First-principles data

MS2 predicts that ZrTi2NbSi8 (Pm) has a N(E) within ~0.4 eV of E_F of 0.337 states/eV per atom. DFT-r2SCAN predicts that AlNbRu6 (P4/mmm) (+2.4% biaxial strain in the (001) plane) has a strain component in the direction normal to (001) of -3.382 %. PET-OMat-S (machine-learned potential) predicts that RbSrLaTeO6 (F-43m) has an atomic volume of 16.0 A^3/atom. r2SCAN0 gives Pb2OFCl (Cmme) (+2.4% biaxial strain in the (001) plane) a computed bandgap energy of 4.68 eV. DFT-r2SCAN gives NaScW2O8 (I-4) (remark: doubtful) a reciprocal of the direction-averaged inverse hole effective mass of 2.095 m₀. DFT-PBEsol predicts that delta′-NbN (P63/mmc) has a N(E) within ~0.2 eV of E_F of 0.310 states/eV per atom and an average v_F of 4.187 10⁵ m/s. DFT-PBE gives GeSiO4 (Cc) (-2.4% biaxial strain in the (001) plane, other dimensions held) a CBM effective mass of 0.55 m₀. DFT-PBE gives Cu4In3Sn (Pmm2) (-2% uniaxial strain along [100]) a longest Sn–X distance (X = first-shell neighbor) of 2.820 Å and an average Poisson strain of 0.645 %. DFT (LDA) gives IrMn (P4/mmm) a unit-cell edge length a of 2.607 Å, a lattice parameter c of 3.586 Å, a mass per unit volume of 16.84 g/cm^3, a mean NN distance of 2.571 Å, a shortest Mn–neighbor distance in the first coordination shell of 2.571 Å and a longest Mn–X distance (X = first-shell neighbor) of 2.607 Å. In experiments on IrMn (P4/mmm), a = 2.726, c = 3.643 Å (diffraction). DFT (LDA) predicts that rock salt LuN has a N(E) within ~0.2 eV of E_F of 0.051 states/eV per atom. MACE-MPA-0 (machine-learned potential) gives PbSnO3 (R32) a formation energy of -1.46 eV/atom. DFT-PBEsol gives Sc3FeC4 (Immm) a unit-cell edge length a of 3.357 Å, a lattice constant b of 4.311 Å, a lattice parameter c of 11.96 Å, a mass per unit volume of 4.580 g/cm^3 and a mean NN distance of 1.859 Å. In experiments on Sc3FeC4 (Immm), a = 3.369, b = 4.382, c = 12.096 Å (293 K, diffraction, on the paper's own axes). PET-OMat-S (machine-learned potential) predicts that CuZnNI (R3m) (remark: without LO-TO splitting) has a highest optical phonon frequency at Γ of 320 cm⁻¹. DFT-PBEsol predicts that AgInAsCl (I212121) (-1% biaxial strain in the (001) plane) has a unit-cell edge length a of 6.066 Å, a lattice constant b of 6.487 Å, a lattice parameter c of 10.98 Å, a mass per unit volume of 5.118 g/cm^3, a mean NN distance of 2.561 Å and a shortest Cl–neighbor distance in the first coordination shell of 2.687 Å. DFT-PBEsol gives Ge3Si5 (Cm) (remark: doubtful) a CBM effective mass of 0.26 m₀. PBE+U predicts that GdNiSn (Pnma) has a max. atomic spin moment m_s of 6.920 μB.